hybrid DFT (HSE06) predicts that AuCuGaAl in #67 (remark: doubtful: it includes the strain energy of another functional's geometry) has a formation energy of -0.14 eV per atom.
r²SCAN-L gives Cd4Mg2STe5 in P3m1 a formation energy of -0.73 eV per atom.
r²SCAN+D3(BJ)-ATM predicts that Ga$_{2}$SbP in #115 has an energy of mixing from GaP and GaSb in the F-43m structure of 78.20 meV/atom.
r²SCAN+SOC gives WNbCSn in P-6m2 a formation energy of -0.11 eV per atom.
DFT (PBEsol) gives In2LuAlSe2S4 in P1 a mean electronic relative permittivity of 9.063 and a long-wavelength refractive index (mean over directions) of 3.010.
hybrid DFT (HSE06) predicts that KAg$_{2}$PSe$_{4}$ in #121 has a formation energy of -0.49 eV per atom.
r²SCAN+SOC predicts that SrMgAgZn in #160 has a volume of 26.0 Å³ per atom.
DFT (PBEsol) gives δ′-NbN in P63/mmc (-1.6% uniaxial strain along [0001]) a resistivity at 300 K of 13.2 μΩ cm. In the lab, unstrained NbN (phase not stated) shows a resistivity of 58 μΩ cm.
HISS gives Ba$_{4}$La$_{2}$AlInO$_{2}$ in #139 (remark: without LO-TO splitting) a highest zone-center phonon frequency of 326 cm⁻¹.
SOGGA gives Sr$_{2}$SbBr in #123 a formation energy of -1.45 eV per atom.
hybrid DFT (HSE06) gives TiNb$_{2}$Si$_{2}$ in #127 (remark: doubtful: it includes the strain energy of another functional's geometry) a formation energy of -0.89 eV per atom.
PET-MAD-S 1.6 (machine-learned potential) gives Cd$_{2}$HgZnSe$_{4}$ in #160 a formation energy of -0.64 eV per atom.
DFT (PBEsol) predicts that Mg3Pt2Au in P4/mmm (+1.5% biaxial strain in the (110) plane) has a density of states within about 0.2 eV of the Fermi level of 0.247 states/eV per atom, an energy relative to the unstrained cell of 3.904 meV/atom and a mean in-plane stress, positive in tension of 2.494 GPa.
hybrid DFT (HSE06) gives Ti$_{2}$ZnSn in #123 (remark: without LO-TO splitting) a highest zone-center phonon frequency of 234 cm⁻¹.
DFT (PBEsol) predicts that Fe$_{2}$Co in #164 (+3% biaxial strain in the (0001) plane) has a theoretical band gap of 0.00 eV.
DFT (PBEsol) predicts that MgSiO$_{3}$ in #155 has an elastic constant C13 of 107.7 GPa, an elastic constant C33 of 457.9 GPa, an elastic constant C44 of 129.7 GPa, a Poisson's ratio (Hill average) of 0.251, a longitudinal speed of sound in a polycrystal of 10.08 km/s and a transverse speed of sound in a polycrystal of 5.812 km/s. Measurements on MgSiO3 (Pbca) find a Poisson's ratio of 0.215 (295 K, Voigt-Reuss-Hill average of measured elastic constants). Measurements on MgSiO3 (orthorhombic) find a longitudinal speed of sound of 8.078 km/s (single crystal, 298 K, Hill average from single-crystal elastic constants, Brillouin scattering). Measurements on MgSiO3 (perovskite, Pnma) find a transverse speed of sound of 6.69 km/s (298 K).
LAK predicts that MgMoCu$_{2}$ in #123 has a density of states within about 0.2 eV of the Fermi level of 0.406 states/eV per atom and a mean Fermi velocity of 5.838 10⁵ m/s.
HSE12 predicts that YScB4 in P6/mmm has a theoretical band gap of 0.00 eV.
BEEF-vdW predicts that ZrWCoSi2 in I-4m2 has a formation energy of -0.34 eV per atom.
HSE03 gives L1₁-ordered PtCu (+4.5% biaxial strain in the (11-20) plane, other dimensions held) a theoretical band gap of 0.00 eV.
DFT (r2SCAN) predicts that β-Al2TiO5 in Cmcm has a lattice constant a of 3.592 Å, a lattice constant b of 9.347 Å, a lattice constant c of 9.671 Å, a density of 3.720 g/cm³, a mean distance to the nearest neighbour of 1.849 Å and a shortest distance from O to its first shell of neighbours of 1.828 Å. In the lab, it shows a = 3.6 Å (pseudobrookite, Cmcm setting, single-crystal X-ray diffraction, on the paper's own axes) and a density of 3.67 g/cm³ (orthorhombic, 298 K).
optB88-vdW gives Hf$_{2}$ZrSe$_{4}$S$_{2}$ in #8 a mean electron effective mass of 0.54 electron masses.
hybrid DFT (HSE06) gives Pt$_{2}$Si in #129 (remark: doubtful: it includes the strain energy of another functional's geometry) a formation energy of -0.74 eV per atom. Measurements on Pt2Si (I4/mmm) find a formation enthalpy of -213.4 kJ/mol.
PET-OMat-S (machine-learned potential) predicts that Rh$_{3}$Ga$_{2}$Al in #123 has an elastic constant C44 of 79.72 GPa, a Poisson's ratio (Hill average) of 0.336, a longitudinal speed of sound in a polycrystal of 5.312 km/s, a transverse speed of sound in a polycrystal of 2.643 km/s and an elastic Debye temperature of 367.7 K.